In the lab, SmTe (Fm-3m) shows a = 6.595 Å (NaCl type). r2SCAN0 predicts that rock-salt SmTe in Fm-3m (4f electrons in the valence) has a cell length a of 6.654 Å. In experiments on Fe2MnSi (Fm-3m), the volume is 10.92 Å³/atom (diffraction). PBEsol gives Fe2MnSi in Fm-3m a mean atomic volume of 10.5 Å³/atom. Experimentally, Cs2NaBiCl6 (Fm-3m) has an optical gap of 3.1 eV (powder, diffuse reflectance). DD-RSH-CAM with spin-orbit coupling predicts that double perovskite cesium sodium bismuth chloride (structure from r2SCAN with the rVV10 vdW correction) has a calculated bandgap energy of 5.30 eV. r2SCAN predicts that CsInCl<sub>3</sub> in I4/m, tetragonal has a mean atomic volume of 32.4 Å³/atom. As measured, ZrSnS3 (Pnma) has a volume of 23.63 Å³/atom (295 K, diffraction). optB88-vdW predicts that ZrSnS<sub>3</sub> in Pnma, orthorhombic has a mean atomic volume of 24.2 Å³/atom. Experimentally, PdCrO2 (R-3m) has a = 2.923, c = 18.093 Å (delafossite, 300 K, hexagonal setting, synchrotron X-ray powder diffraction). rVV10 predicts that PdCrO2 in R-3m has a cell length a of 2.943 Å and a unit cell dimension c of 18.470 Å. r2SCAN+D4 gives RuO2 in P42/mnm (remark: the same as without the splitting, since it is a metal in r²SCAN+D4) a highest Γ-point phonon frequency including LO-TO splitting of 716 cm⁻¹. r2SCAN predicts that chalcopyrite AgFeSe<sub>2</sub> has a spin magnetic moment of Fe of 3.46 μ_B.